DFT results

Ta2NiPdAl2 (C2/m, no. 12) by SevenNet-l3i5 (machine-learned potential) => average volume per atom 15 Å³ per atom
ordered Hg0.75Zn0.25Te (Pm, no. 6), -2.4% uniaxial strain along [100] by HSE06 => calculated minimum direct band gap 0.496 eV
CdHgBe4S6 (P3m1, no. 156) by r²SCAN => me* 0.44 m_0
Ti4Ta4SiGe3 (Amm2, no. 38), +2.4% biaxial strain in the (100) plane by MACE-MPA-0 (machine-learned potential) => E_strain 20.72 meV per atom, direction-averaged in-plane stress σip (positive for tension) 7.696 GPa
Rb2LiScCl6 (Fm-3m, no. 225) by GW (G0W0@r²SCAN) => calculated minimum direct band gap 7.235 eV
ordered Mg0.5Cd0.5Sc (P4/mmm, no. 123) by PET-OMat-S (machine-learned potential) => B0 56 GPa
Sr2IrH5 (I4mm, no. 107) by PET-OMAD-S (machine-learned potential) => average volume per atom 13 Å³ per atom
In4Al3GaO12 (P-1, no. 2) by HSE06 => ΔEf -2.2 eV/atom
ordered TiSi0.75Ge0.25 (Cm, no. 8) by PET-MAD-S 1.6 (machine-learned potential) => B0 136 GPa
trigonal BaSi2 (P-3m1, no. 164), +2.4% uniaxial strain along [0001] by HSE06 => minimum optical phonon frequency ω_min at the Γ point (imaginary modes negative) 132.5 1/cm
Nb2Cu3 (Immm, no. 71), on the lattice of Nb2Pd3 by PBEsol => minimum optical phonon frequency ω_min at the Γ point (imaginary modes negative) 46.70 1/cm
Nb2VAu2 (I4/mmm, no. 139) by PBEsol+DMFT => highest long-lived on-site d-electron moment in the paramagnetic (PM) phase 0.223 Bohr magnetons, maximum equal-time d-shell moment 1.814 Bohr magnetons, QP mass enhancement 1.166
CdS (I4/m, no. 87) by PBEsol (remark: without LO-TO splitting) => ω_max(Γ) 341 1/cm; vs experimental value: CdS (F-43m): highest zone-centre phonon = 246 cm⁻¹ (film, 4.1 nm, 100 K, in situ resonant Raman)
CoAlGe (P4/nmm), +1% biaxial strain in the (110) plane by r²SCAN+rVV10 => average volume per atom 14 Å³ per atom
TiTa3Nb2C6 (P3m1, no. 156) by vdW-DF3-opt2 => density of states within about 0.4 eV of the Fermi energy 0.329 states/eV per atom
Pb2SiGe2 (Cm, no. 8) by PBEsol => elastic-constant Debye temperature TD 191.7 K
YV2Ga2 (I4/mmm, no. 139), at 15 GPa by HISS => calculated energy band gap 0.0 eV
WMoTeS2Se (Pm, no. 6) by r²SCAN+rVV10 => crystal density 7.321 g/cm³, average nearest-neighbour interatomic distance 2.476 Å, cell parameter a 5.675 Å, b lattice parameter 3.293 Å, c-axis lattice parameter 13.51 Å, cell angle beta (conventional cell) 98.53 °
CsPN2 (Fd-3m) by PBEsol => total (electronic + ionic) dielectric constant 14
GaAl3N2P2 (Pm, no. 6) by PBEsol => ΔEf -0.7 eV/atom
spinel CdGa2O4 by DSH => calculated minimum direct band gap 4.597 eV; vs experimental value: band gap = 3.5 eV (powder, diffuse reflectance)
YCuGe (P6_3mc, no. 186), on the lattice of YAuGe by LDA (VWN) => calculated energy band gap 0.0 eV
Au2MgZn (P4/mmm), on the lattice of Au2AgZn by PBEsol+SOC => density of states within about 0.2 eV of the Fermi energy 0.265 states/eV per atom
Ra2SrHf2O7 (I4/mmm, no. 139) by MS2 (remark: doubtful: it includes the strain energy of another functional's geometry) => ΔEf -3.4 eV/atom